First-principles data

HSE06 predicts that Eu2BN2Br [R-3m] has a calculated direct gap E_g^dir of 1.79 eV.

In experiments on AlN (F-43m), the smallest direct gap is 5.93 eV (film, spectroscopic ellipsometry). HSE06 gives aluminum nitride [P6122] a calculated direct gap E_g^dir of 1.95 eV.

HSE06 gives RbBiO2 [C2/c] a calculated direct gap E_g^dir of 2.96 eV.

PBE0 predicts that PaLuRa2O6 [Fm-3m] has a calculated direct gap E_g^dir of 6.30 eV, a calculated E_g (with SOC) of 5.94 eV, a calculated density of 9.36 g/cm3 and an energy above the convex hull of competing phases of -83 meV per atom.

rev-vdW-DF2 gives vacancy-ordered double perovskite Cs2TeCl6 [Fm-3m] a calculated direct gap E_g^dir of 2.73 eV.

r²SCANh gives Cu2BaO4 [I41/a] a calculated direct gap E_g^dir of 1.95 eV, a calculated density of 5.93 g/cm3 and an energy above the convex hull of competing phases of 59 meV per atom.

HSE06 predicts that Be5Si2N6 [Pmm2] has a calculated direct gap E_g^dir of 4.46 eV, a calculated density of 3.11 g/cm3 and an energy above the convex hull of competing phases of 43 meV per atom.

HSE06 predicts that In4S3 [Pnnm] has a calculated direct gap E_g^dir of 1.05 eV.

Experiment gives BaCuScS3 (Cmcm) a band gap of 2.06 eV (powder, diffuse reflection spectroscopy). HSE06 predicts that BaCuScS3 [Cmcm] has a calculated direct gap E_g^dir of 1.99 eV.

HSE06 predicts that AlMgKAs2 [P2/m] has a calculated direct gap E_g^dir of 1.70 eV, a calculated density of 3.14 g/cm3 and an energy above the convex hull of competing phases of -22 meV per atom.

HSE06 gives BiPbTe4 [P-3m1] a calculated direct gap E_g^dir of 0.80 eV.

Measurements on SiTe2 (CdI2 type, P-3m1) find a density of 4.39 g/cm³ (pycnometry). HSE06 predicts that silicon ditelluride [Ibam] has a calculated direct gap E_g^dir of 1.51 eV, a calculated density of 3.87 g/cm3 and an energy above the convex hull of competing phases of 15 meV per atom.